First-principles data

Within HSE12, tetragonal Zr<sub>2</sub>Pr<sub>2</sub>O<sub>5</sub>S<sub>2</sub> (I4/mmm) (pressurized to 10 GPa) is found to have a magnetic moment of 0.36 μB per atom. UFeGa5 (I4/mmm) was studied in HSEsol, where its magnetic moment equals 0.31 μB per atom. CaCoAgSi2 (I-4m2) was studied in DFT-r2SCAN, where its magnetic moment equals 0.30 μB per atom. Heusler InAu<sub>2</sub>Ce was studied in optPBE-vdW (remark: doubtful: the run may have ended in a false, metastable or unconverged electronic or spin state), where its magnetic moment equals 0.00 μB per atom. Within DFT-r2SCAN, PtMn (P4/mmm) (+3% biaxial strain in the (100) plane, other dimensions held) is found to have a magnetic moment of 0.00 μB per atom. orthorhombic Co<sub>3</sub>Sr<sub>2</sub>O<sub>3</sub>S<sub>2</sub> (Pbam) (in the unit cell of Sr<sub>2</sub>Fe<sub>3</sub>O<sub>3</sub>S<sub>2</sub>) was studied in DFT-r2SCAN, where its magnetic moment equals 0.81 μB per atom. Within PBEsol+SOC, Rb3CrTe4 (I-43m) is found to have a magnetic moment of 0.13 μB per atom. monoclinic RuY<sub>2</sub>LiO<sub>6</sub> (P2<sub>1</sub>/c) (in the unit cell of LiLa<sub>2</sub>RuO<sub>6</sub>) was studied in DFT-PBEsol, where its magnetic moment equals 0.30 μB per atom. Within SCAN+rVV10, rhombohedral Ni<sub>3</sub>MnHf<sub>2</sub> (R-3m) (spin-parallel state) is found to have a magnetic moment of 0.50 μB per atom. tetragonal ZnCu<sub>2</sub>Mn (P4/mmm) was studied in DFT-HSE06, where its magnetic moment equals 0.00 μB per atom. Within AM05, L10 MnPd (P4/mmm) is found to have a magnetic moment of 0.00 μB per atom. Within DFT (LDA), TiN (P-6m2) is found to have a magnetic moment of 0.09 μB per atom. Within r2SCAN0, cubic GaVF<sub>3</sub> (Pm-3m) ((001) in-plane biaxial strain of +1%) is found to have a magnetic moment of 0.00 μB per atom. Within DFT-HSE06, monoclinic Cu<sub>11</sub>Co (C2/m) ((010) in-plane biaxial strain of +1.5%) is found to have a magnetic moment of 0.16 μB per atom. In the lab, TiNiO3 (R-3) shows a saturation moment per atom of 0.446 μB (in a saturating field, 1.5 K, pulsed-field magnetisation). Within DFT-HSE06, rhombohedral TiNiO<sub>3</sub> (R32) (R32 chemical order, 75% hetero-pairs) is found to have a magnetic moment of 0.40 μB per atom. tetragonal O (P4<sub>2</sub>/mnm) (pressurized to 6 GPa) was studied in sX-LDA, where its magnetic moment equals 1.00 μB per atom. C16H24Br4CuN2 (C2) was studied in rVV10, where its magnetic moment equals 0.02 μB per atom. Within DFT-PBEsol, tetragonal MnN (I4/mmm) ((001) in-plane biaxial strain of +2%) is found to have a magnetic moment of 0.00 μB per atom. Within BEEF-vdW, PrAgAl3 (I4mm) is found to have a magnetic moment of 0.47 μB per atom. Within DFT-PBEsol, CaCu5-type Ni<sub>5</sub>La (P6/mmm) (+1.12% shear, axes [0001] and [11-20]) is found to have a magnetic moment of 0.21 μB per atom. Within DFT-r2SCAN, monoclinic WCrN<sub>2</sub> (Cm) ((001) in-plane biaxial strain of -0.75%) is found to have a magnetic moment of 0.00 μB per atom. Within LDA (VWN), Fe3Ni (P2/m) (-1% uniaxial strain along [100]) is found to have a magnetic moment of 1.93 μB per atom. monoclinic SnVSe<sub>2</sub>Te<sub>2</sub> (P2/m) was studied in MGGAC (remark: not the ground state), where its magnetic moment equals 0.27 μB per atom. RbFeI3 (P63/mmc) (spins up-up-down-down) was studied in HSE12s, where its magnetic moment equals 0.00 μB per atom. orthorhombic NiRbCsBr<sub>5</sub> (Imm2) (in the unit cell of CsRbNiCl<sub>5</sub>) was studied in DFT-PBEsol, where its magnetic moment equals 0.12 μB per atom. Within DFT-r2SCAN, rhombohedral AlFe (R-3m) (remark: not the ground state) is found to have a magnetic moment of 1.21 μB per atom. anti-ThCr2Si2-type BiGd<sub>2</sub>O<sub>2</sub> (+3% shear, axes [100] and [001]) was studied in DFT-HSE06, where its magnetic moment equals 2.80 μB per atom. corundum-type V<sub>2</sub>O<sub>3</sub> (R-3c) (+1.12% shear, axes [0001] and [11-20]) was studied in DFT-PBEsol, where its magnetic moment equals 0.44 μB per atom. Within DFT-HSE06, trigonal In<sub>3</sub>Fe<sub>2</sub> (P-3m1) is found to have a magnetic moment of 0.97 μB per atom. CsOsBr6 (R-3m) (at 1 GPa) was studied in DFT-r2SCAN, where its magnetic moment equals 0.38 μB per atom. Within r2SCAN+SOC, tetragonal Al<sub>5</sub>Co<sub>4</sub>W (P4/mmm) is found to have a magnetic moment of 0.10 μB per atom. Within DFT (LDA), Ca2VInAl2S8 (P-42m) is found to have a magnetic moment of 0.14 μB per atom.